SnTiBa2O6 (space group Fm-3m), O-site N, 1 in every 24 substituted / r²SCAN / total spin magnetic moment of the cell: 0.999 μB / largest atomic spin magnetic moment: 0.547 μB
(010)-oriented AlZn3Ca2 surface (space group Cm), d_slab = 8.9 Å / GGA-PBEsol / vacuum work function: 3.64 eV
InCuAu3, thin (100)-oriented layer, thickness ≈ 8 Å, indices referred to the ordered cell, Ag substituted for the outermost In / r²SCAN (remark: doubtful) / electronic DOS in a window of about ±0.2 eV centered on the Fermi energy: 0.309 states/eV per atom
cubic CsCdCl3 (space group Pm-3m) / r²SCAN / lattice parameter along the a axis: 5.260 angstrom / crystallographic density Dx: 4.013 g/cm3 / mean nearest-neighbour distance: 2.848 angstrom / mean Cl–neighbor distance (2 nearest neighbors): 2.630 angstrom [experimental value: a = 5.2 Å (diffraction); CsCdCl3 (P63/mmc): density = 3.96 g/cm³ (single crystal, measured density)]